DFT (r2SCAN) gives a (001) film of NiAu (about 14 Å thick) a density of electronic states g(E) within roughly 0.2 eV on either side of the Fermi level of 0.754 states/eV per atom, a spin polarisation near the Fermi level of -58.56 % and a largest local spin magnetic moment μ_spin of 0.743 μ_B. DFT (LDA) gives a (001) film of sodium monophosphide (about 10 Å thick, with Li for the outermost Na) an IP of 3.82 eV. r2SCAN+D3(BJ) predicts that HfS3 [P21/m] has a lattice constant a of 5.098 angstrom, a lattice constant b of 3.594 angstrom and a c of 8.970 angstrom. Measurements on it find a = 5.092, b = 3.595, c = 8.967 Å (diffraction, on the paper's own axes). HSE06+D3(BJ) predicts that a sheet of NbVS5 [P21/m, #11] (2 layers) (remark: doubtful: the k-mesh, or the interpolation on it, may be too coarse) has an E_vac − E_F of 5.01 eV. GW (G0W0 from r2SCAN) gives P substituting for O in anatase TiO2 [I41/amd] (1 in 20) a calculated largest spacing between adjacent energy levels near the Fermi level of 1.900 eV and a calculated E_LUMO − E_HOMO of 1.900 eV. Experimentally, undoped TiO2 (anatase, I41/amd) has a band gap of 3.3 eV (298 K, stated as direct). DFT (PBEsol) gives a (10-10) slab of Hf2Zr3N4 [P-3m1, #164] (5.6 Å film) a density of electronic states g(E) within roughly 0.2 eV on either side of the Fermi level of 0.802 states/eV per atom. DFT (r2SCAN) gives Si on the Hg site in beta-mercury(II) sulfide [F-43m, #216] (1 in 27) (remark: doubtful) a substitution energy E_sub of -0.06 eV. HISS gives the (010) surface of Y3Sc7 [C2/m] (4.7 Å film) (remark: doubtful: it includes the strain energy of another functional's geometry) a surface energy of 0.96 J/m^2. DFT (LDA) predicts that a (10-11) slab of Nb6Ru7 [R-3m, #166] (13.1 Å film) has an E_vac − E_F of 4.06 eV. r2SCAN+rVV10 predicts that the (110) surface of rock-salt SnAs [Fm-3m] (16.2 Å film) has a density of electronic states g(E) within roughly 0.2 eV on either side of the Fermi level of 0.382 states/eV per atom. PBEsol+DMFT gives Au substituting for Pt (next to 3 Ni and 9 Pt) in Co2Pt3Ni2 [R3m] (16.7% Au) a largest paramagnetic-state d-shell local moment at long times of 1.556 μ_B and a largest instantaneous d-shell magnetic moment of 1.883 μ_B. GAM gives the (11-20) surface of Ba2Rh2Zn [R-3m] (4.4 Å film) (remark: doubtful) an E_vac − E_F of 2.68 eV. SevenNet-l3i5 (machine-learned potential) gives a (11-20) slab of Pb2CdSn2S5 [R-3m, #166] (6.1 Å film) a surface energy of 0.32 J/m^2. DFT (PBEsol) gives a (100) film of CrRh3 (about 8 Å thick, with Ga for the outermost Cr) a density of electronic states g(E) within roughly 0.2 eV on either side of the Fermi level of 1.177 states/eV per atom, a spin polarisation near the Fermi level of 20.95 % and a largest local spin magnetic moment μ_spin of 1.143 μ_B. PBEsol+SOC gives Li2MgCoN2 [R3m, #160] (remark: not the ground state) a total magnetic moment per atom of 0.42 μB/atom. r2SCAN-L predicts that Pb on the In site in Ti5In2N3 [R-3m, #166] (1 in 8) (remark: doubtful: it includes the strain energy of another functional's geometry) has a substitution energy E_sub of 0.82 eV. DFT (r2SCAN) gives AgLiCdSiSe2S2 [P1, #1] an absorption edge at α = 10 μm⁻¹ of 3.170 eV, a reflectance at 589 nm of 20.46 %, a RI at 589 nm of 2.651, an extinction coefficient k at 589 nm of 0.032, a RI at 193 nm of 2.225 and an extinction coefficient k at 193 nm of 1.345. hybrid DFT (HSE06) gives Ni4AgPdSn8 [C2/m, #12] an average volume per atom of 19.3 Å³ per atom. HISS predicts that a (11-20) slab of ordered Hg0.25Zn0.75S [P3m1, #156] (5.8 Å film) has an E_vac − E_CBM of 3.50 eV. r2SCAN+rVV10 gives H on the O site (site 3 of 4) in calcium monoaluminate [P21/m, #11] (1 in 16) a total spin magnetic moment of the cell of 1 μ_B and a largest local spin magnetic moment μ_spin of 0.094 μ_B. r2SCAN+rVV10 predicts that the (101) surface of MnNi2 [I41/amd] (10.4 Å film) has a calculated band gap E_g of 0.00 eV. HSEsol+SOC gives Y2LuScO6 [P-6m2, #187] a calculated band gap E_g of 4.79 eV. rVV10 predicts that MnSnSe4 [P2/m] has a density of electronic states g(E) within roughly 0.2 eV on either side of the Fermi level of 0.290 states/eV per atom, a spin polarisation near the Fermi level of -0.54 %, a polycrystalline shear modulus in the Voigt-Reuss-Hill approximation of 13.92 GPa, a polycrystalline Young's modulus (Hill) of 37.03 GPa, a largest local spin magnetic moment μ_spin of 2.934 μ_B and a Poisson's ratio (Voigt–Reuss–Hill average) of 0.330. DFT (LDA) predicts that a (100) slab of RuFeSi [Cmcm, #63] (7.6 Å film) has an E_vac − E_F of 5.33 eV. DFT (LDA) predicts that a (0001) slab of ScPt2Zn2Ga2 [R-3m, #166] (20.7 Å film) has an E_vac − E_F of 4.15 eV. r2SCAN+SOC gives La3Se4 [I-43d] a density of electronic states g(E) within roughly 0.4 eV on either side of the Fermi level of 0.717 states/eV per atom. AM05 gives Se on the Ge site in scheelite-type zirconium orthogermanate (1 in 4) (remark: doubtful: it includes the strain energy of another functional's geometry) a substitution energy E_sub of 4.80 eV. MACE-MPA-0 (machine-learned potential) predicts that a (110) slab of Hf2CN [P4/nmm, #129] (9.1 Å film) has a surface energy of 1.77 J/m^2. DFT (r2SCAN) predicts that divanadium trioxide [C2/m, #12] has a density of electronic states g(E) within roughly 0.2 eV on either side of the Fermi level of 0.576 states/eV per atom. r2SCAN+rVV10 gives the (001) surface of LiFeSi2O6 [C2/c] (9.9 Å film) (remark: not the ground state) an E_vac − E_CBM of 6.16 eV. DFT (r2SCAN) predicts that a (100) slab of TaRuRhGa [I-4m2, #119] (10.3 Å film) has a surface energy of 2.58 J/m^2. r2SCAN+D4 predicts that a (311) slab of cuprite red copper oxide (6.4 Å film) has an E_vac − E_CBM of 4.04 eV. In experiments on Cu2O (cuprite, Pn-3m), the electron affinity is 3.1 eV (300 K, approximate).